DFT results

Q: What does r2SCAN give for Co8Pt3 in C2/m?
A: The density of states within about 0.4 eV of the Fermi level is 0.838 states/eV per atom, the spin polarisation near the Fermi level is -70.46 % and the largest spin moment on one atom is 2.064 μB.

Task: estimate the r2SCAN+D3(BJ) result for a sheet of Mo2Se3Te in C2/m (1 layer).
Answer: formation energy -0.53 eV/atom

Q: What does r2SCAN give for Cr3Mo3Ge2 in R32?
A: The volume is 13.5 Å³/atom.

Task: estimate the PBEsol result for CsSmS2 in P6_3/mmc.
Answer: lattice constant a 4.152 Å and lattice constant c 15.72 Å
As measured, it has a = 4.156 Å.

Q: What does r2SCAN give for a neutral tungsten-on-chromium antisite in WCr2BiO8 in Cmmm (supercell size: 24 atoms)?
A: The density of states within about 0.4 eV of the Fermi level is 0.169 states/eV per atom, the spin polarisation near the Fermi level is -45.34 %, the net spin moment of the cell is 8.001 μB and the largest spin moment on one atom is 2.800 μB.

Task: estimate the SG4 result for Pb2SnS2Te in P-3m1.
Answer: volume 27.1 Å³/atom

Q: What does HSE06 give for a MnFe3(0001) slab in P6_3/mmc (thickness t = 3.9 Å)?
A: The density of states within about 0.2 eV of the Fermi level is 0.429 states/eV per atom, the spin polarisation near the Fermi level is -47.77 % and the largest spin moment on one atom is 4.174 μB.

Task: estimate the HSE06 result for a Hf2S(11-20) slab in P-3m1 (thickness t = 10.3 Å).
Answer: calculated band gap 0.00 eV

Task: estimate the LDA result for Sn substituting for Ga in In3GaAs4 in P3m1 (1 in 4) (remark: doubtful).
Answer: net spin moment of the cell 0.216 μB and largest spin moment on one atom 0.031 μB

Task: estimate the PBEsol result for a TiCoGe2(100) slab in P4/nmm (thickness t = 9.2 Å).
Answer: density of states within about 0.2 eV of the Fermi level 0.609 states/eV per atom

Task: estimate the LDA result for VMo3 in Immm.
Answer: density of states within about 0.2 eV of the Fermi level 0.510 states/eV per atom and mean Fermi velocity 6.866 10⁵ m/s

Task: estimate the r2SCAN+D3(BJ) result for the (010) surface of AuAg3 in C2/m (5.7 Å film).
Answer: work function 4.25 eV